{"formula": "sodium metaniobate", "sg": "Amm2", "xc": "PBEsol", "calculated Eg^dir [eV]": 2.909, "experimental value": "NaNbO3 (Pbcm): smallest direct gap = 4.45 eV (295 K, spectroscopic ellipsometry)"}
{"formula": "MgPb2TeO6", "sg": "Fm-3m", "case": "-0.75% biaxial strain in the (001) plane", "xc": "PBEsol", "total energy per atom referenced to zero strain [meV per atom]": 1.096, "half-trace of the in-plane stress tensor (compression negative) [GPa]": -1.871}
{"formula": "Ti5C2N3", "sg": "R-3m", "case": "ε_biax = -2% in the (0001) plane", "xc": "GFN1-xTB (tight binding)", "volume [A^3/atom]": 9}
{"formula": "Ni3Fe5", "sg": "C222", "case": "ε_biax = +2% in the (001) plane", "xc": "EAM (force field)", "remark": "doubtful: it relaxed to a cell whose proportions differ from the given one's by over 8%", "volume [A^3/atom]": 11}
{"formula": "magnesium metavanadate", "sg": "C2/m", "xc": "PBE", "volume [A^3/atom]": 14}
{"formula": "CoAuAs", "sg": "P-62m", "case": "at a pressure of 2.5 GPa", "xc": "SevenNet-0 (machine-learned potential)", "volume [A^3/atom]": 15}
{"formula": "BaSrSi4", "sg": "I-4m2", "case": "-0.75% biaxial strain in the (001) plane", "xc": "PBEsol", "lattice strain Δd/d0 of the (001) planes [%]": 0.270}
{"formula": "Pd3Zn3SnGe", "sg": "Pm", "xc": "MACE-MPA-0 (machine-learned potential)", "volume [A^3/atom]": 16}